DFT results

## Pt<sub>2</sub>Al<sub>3</sub> (space group P-3m1)
BLYP results
formation energy: -1.1 eV/atom
measured: formation enthalpy = -475 kJ/mol, or -0.9846 eV/atom (quoted from the de Boer and Pretorius compilations)